r2SCAN+rVV10 predicts that rhombohedral AlRuCl₆ (R3̄m, #166) (-2% uniaxial strain parallel to [0001]) (remark: not the ground state) has a max. atomic spin moment ms of 0.747 μB, a ΔE vs. the undeformed cell of 2.561 meV atom⁻¹ and a tension-positive uniaxial stress of -1.345 GPa. LDA predicts that monoclinic RuLa₂NaO₆ (C2/m, #12) (remark: not the ground state) has a max. atomic spin moment ms of 1.882 μB. When RuLa2NaO6 (monoclinic double perovskite, P21/c) is measured, the ordered moment is 1.87 μB (for Ru, 4 K, neutron powder diffraction). HSE06 predicts that trigonal FeBaSeO₆ (P312, #149) has a max. atomic spin moment ms of 1.914 μB. PBEsol gives orthorhombic VMgO₃ (Cmcm, #63) ((100) in-plane biaxial strain of +1.6%, no out-of-plane cell relaxation) a max. atomic spin moment ms of 0.761 μB, a ΔE vs. the undeformed cell of 6.303 meV atom⁻¹ and an average of the two in-plane principal stresses (tension taken as positive) of 4.402 GPa. PBEsol predicts that Cs2MoBr5 (P4/mmm) (remark: not the ground state; doubtful: two programs disagree under PBEsol) has a max. atomic spin moment ms of 2.239 μB. PBEsol gives RbOsF6 (R-3m) (on the lattice of CsOsF6) a max. atomic spin moment ms of 1.591 μB. vdW-DF2 predicts that monoclinic nickel tungstate (NiWO₄) (P2/c, #13) (+1.5% (100) biaxial strain) (remark: not the ground state) has a max. atomic spin moment ms of 1.576 μB, a ΔE vs. the undeformed cell of 3.828 meV atom⁻¹ and an average of the two in-plane principal stresses (tension taken as positive) of 3.666 GPa. Measurements on unstrained NiWO4 (P2/c) find an ordered moment of 2.25 μB (single crystal, for Ni, single-crystal neutron diffraction). r2SCAN predicts that wolframite-type nickel molybdate (-1% (001) biaxial strain) (remark: not the ground state) has a max. atomic spin moment ms of 1.639 μB, a ΔE vs. the undeformed cell of 1.913 meV atom⁻¹ and an average of the two in-plane principal stresses (tension taken as positive) of -2.934 GPa. Measurements on unstrained NiMoO4 (C2/m) find an ordered moment of 1.45 μB (for Ni, 1.5 K, neutron powder diffraction). HSE06 predicts that trigonal CuAcSO₆ (P312, #149) has a max. atomic spin moment ms of 1.045 μB. revTPSS predicts that Sr2CuPdCl8 (Fmmm) (remark: not the ground state) has a max. atomic spin moment ms of 0.530 μB. PBEsol predicts that tetragonal FeK₂GeTe₄ (I4̄2m, #121) (-0.5% uniaxial strain parallel to [001]) has a max. atomic spin moment ms of 3.234 μB, a ΔE vs. the undeformed cell of 0.127 meV atom⁻¹ and a tension-positive uniaxial stress of -0.267 GPa. r2SCAN+rVV10 gives hexagonal manganese telluride (MnTe) (P6₃mc, #186) (at the lattice parameters of CdTe) a max. atomic spin moment ms of 4.688 μB. Experimentally, unstrained MnTe (NiAs type, P63/mmc) has an ordered moment of 5 μB (for Mn). HSE06 gives rhombohedral GdNaSe₂ (R3̄m, #166) (-1.6% (0001) biaxial strain) a max. atomic spin moment ms of 7.033 μB, a ΔE vs. the undeformed cell of 4.218 meV atom⁻¹ and an average of the two in-plane principal stresses (tension taken as positive) of -1.643 GPa. N12 predicts that Ca2FeO3 (P-3m1) has a max. atomic spin moment ms of 3.485 μB. HSE06 predicts that tetragonal CoCu₂Ba₂O₂S₂ (I4/mmm, #139) has a max. atomic spin moment ms of 2.430 μB. When CoCu2Ba2O2S2 (I4/mmm) is measured, the ordered moment is 4.45 μB (for Co, powder neutron diffraction). OFR2 predicts that monoclinic FeC₂N₂S₂ (C2/m, #12) (remark: not the ground state) has a max. atomic spin moment ms of 3.422 μB. Experimentally, it has an ordered moment of 4.95 μB (for Fe, 10 K, neutron powder diffraction). EV93 gives tetragonal Mn₂Sr₂OTe₂F₂ (I4/mmm, #139) a max. atomic spin moment ms of 4.233 μB. LDA+U gives hexagonal ErHBr₂ (P6₃/mmc, #194) a max. atomic spin moment ms of 2.949 μB. GAM predicts that CdI2-type vanadium diiodide (P3̄m1, #164) has a max. atomic spin moment ms of 2.803 μB. HSE06 predicts that tetragonal CrCo₂Se₄ (P4̄2m, #111) (remark: doubtful) has a max. atomic spin moment ms of 2.348 μB. PBEsol predicts that cubic FeEu₂H₆ (Fm3̄m, #225) (+0.5% (001) biaxial strain) has a max. atomic spin moment ms of 6.555 μB, a ΔE vs. the undeformed cell of 0.142 meV atom⁻¹ and an average of the two in-plane principal stresses (tension taken as positive) of 0.763 GPa. r2SCAN-L predicts that rhombohedral NiGeF₆ (R3̄, #148) has a max. atomic spin moment ms of 1.750 μB. HSEsol predicts that trigonal MnSeF (P3m1, #156) has a max. atomic spin moment ms of 4.168 μB. r2SCAN predicts that monoclinic VCsS₂ (C2/c, #15) (-3% uniaxial strain parallel to [010]) has a max. atomic spin moment ms of 0.000 μB.